{"formula": "PtNiGe2 (platinum nickel germanide)", "sg": "Pmn2_1", "case": "-0.5% biaxial strain parallel to (001)", "xc": "PET-OMat-S (machine-learned potential)", "volume [Å³/atom]": 15.4}
{"formula": "beta-GaSe", "case": "-2.4% biaxial strain parallel to (0001)", "xc": "PBE+D3(BJ)", "volume [Å³/atom]": 23.8, "measured": "unstrained GaSe (P63/mmc): volume = 24.24 Å³/atom (diffraction)"}
{"formula": "ZrHf2SSe5", "sg": "P3m1", "case": "uniaxially strained by -0.5% along [0001]", "xc": "r2SCAN+rVV10", "volume [Å³/atom]": 24.8}
{"formula": "NbRu2Ag intermetallic", "sg": "Fm-3m", "xc": "PET-MAD-S 1.6 (machine-learned potential)", "volume [Å³/atom]": 15.1}
{"formula": "Sr2MgWO6 (strontium magnesium tungsten oxide)", "sg": "I4/m", "xc": "PET-OMAD-S (machine-learned potential)", "volume [Å³/atom]": 12.3}
{"formula": "CdZnTe2 (cadmium zinc telluride)", "sg": "R3m", "xc": "DFT (PBEsol)", "volume [Å³/atom]": 31.0}
{"formula": "MgCuO2 (magnesium copper oxide)", "sg": "Ama2", "xc": "MACE-MPA-0 (machine-learned potential)", "volume [Å³/atom]": 12.6}
{"formula": "rutile CrO2", "sg": "P42/mnm", "xc": "SevenNet-l3i5 (machine-learned potential)", "remark": "not the ground state", "volume [Å³/atom]": 10.0, "measured": "volume = 9.50 Å³/atom (diffraction)"}
{"formula": "Mo", "case": "at 20 GPa", "xc": "DFT (PBEsol)", "volume [Å³/atom]": 14.4, "measured": "Mo (Im-3m) at ambient pressure: volume = 15.57 Å³/atom (diffraction)"}
{"formula": "skutterudite RhSb3", "case": "-1.2% biaxial strain parallel to (001)", "xc": "revTPSS", "volume [Å³/atom]": 24.3, "measured": "unstrained RhSb3 (Im-3): volume = 24.59 Å³/atom (diffraction)"}
{"formula": "In7PAs3Sb3", "sg": "Imm2", "case": "-3% biaxial strain parallel to (001)", "xc": "DFT (PBE)", "volume [Å³/atom]": 31.0}
{"formula": "HfAu2 intermetallic", "sg": "I4/mmm", "xc": "SevenNet-0 (machine-learned potential)", "volume [Å³/atom]": 18.8}
{"formula": "InGa2ScN4 (indium gallium scandium nitride)", "sg": "P-42m", "xc": "SevenNet-l3i5 (machine-learned potential)", "volume [Å³/atom]": 13.4}
{"formula": "cubic perovskite LaGaO3", "xc": "DFT (PBE)", "volume [Å³/atom]": 12.0, "measured": "LaGaO3 (Pnma): volume = 11.74 Å³/atom (diffraction)"}
{"formula": "CuPt-type InGaAs2", "case": "+1.6% biaxial strain parallel to (0001)", "xc": "DFT (PBE)", "volume [Å³/atom]": 27.3}
{"formula": "W3MoS2Se6", "sg": "P3m1", "xc": "DFT (LDA)", "volume [Å³/atom]": 18.8}
{"formula": "CdGeP2", "sg": "R3m", "case": "-3% biaxial strain parallel to (0001)", "xc": "PET-OMat-S (machine-learned potential)", "volume [Å³/atom]": 22.9, "measured": "unstrained CdGeP2 (I-42d): volume = 22.15 Å³/atom (diffraction)"}
{"formula": "Ti2NbMoN4 (titanium niobium molybdenum nitride)", "sg": "P3m1", "case": "uniaxially strained by -0.5% along [1-100]", "xc": "SevenNet-l3i5 (machine-learned potential)", "volume [Å³/atom]": 10.5}
{"formula": "Mn3Cu3O8 (manganese copper oxide)", "sg": "R-3m", "xc": "PBE+U", "volume [Å³/atom]": 10.7}
{"formula": "CoNi2TiAl4 intermetallic", "sg": "Pmmm", "xc": "DFT (PBEsol)", "volume [Å³/atom]": 12.8}
{"formula": "MgSn3O4 (magnesium tin oxide)", "sg": "Pmm2", "xc": "PBE+D3(BJ)", "volume [Å³/atom]": 17.4}
{"formula": "Ca3Cu8 intermetallic", "sg": "Im-3m", "xc": "DFT (PBEsol)", "volume [Å³/atom]": 16.4}
{"formula": "In2Ga2N3Sb", "sg": "Amm2", "xc": "DFT (PBE)", "volume [Å³/atom]": 18.9}
{"formula": "C14 Be2Cr", "case": "-0.8% biaxial strain parallel to (10-10)", "xc": "MACE-MPA-0 (machine-learned potential)", "volume [Å³/atom]": 8.6}
{"formula": "rutile HfO2", "case": "starting from the Imma phase", "xc": "DFT (PBEsol)", "volume [Å³/atom]": 12.3, "measured": "HfO2 (P21/c): volume = 11.53 Å³/atom (diffraction)"}
{"formula": "SnSi3C4", "sg": "P3m1", "case": "+3% biaxial strain parallel to (0001)", "xc": "vdW-DF-cx", "volume [Å³/atom]": 12.6}
{"formula": "MgSiO3", "sg": "R3c", "case": "-2.4% biaxial strain parallel to (0001)", "xc": "rigid-ion Morse (force field)", "volume [Å³/atom]": 8.6, "measured": "unstrained MgSiO3 (Pbca): volume = 10.42 Å³/atom (diffraction)"}
{"formula": "Hg5S3Te2", "sg": "R3m", "xc": "DFT (PBE)", "volume [Å³/atom]": 30.7}
{"formula": "Zr2TiN3 (zirconium titanium nitride)", "sg": "P-3m1", "xc": "MACE-MPA-0 (machine-learned potential)", "volume [Å³/atom]": 11.4}
{"formula": "SnSiO4", "sg": "I4_1md", "case": "+2.4% biaxial strain parallel to (001)", "xc": "MACE-MPA-0 (machine-learned potential)", "volume [Å³/atom]": 10.7}
{"formula": "In4N3Cl3", "sg": "Cm", "case": "-0.5% biaxial strain parallel to (001)", "xc": "DFT (PBEsol)", "volume [Å³/atom]": 20.5}
{"formula": "MnCo4Ni3 intermetallic", "sg": "P-4m2", "xc": "MACE-MPA-0 (machine-learned potential)", "volume [Å³/atom]": 11.2}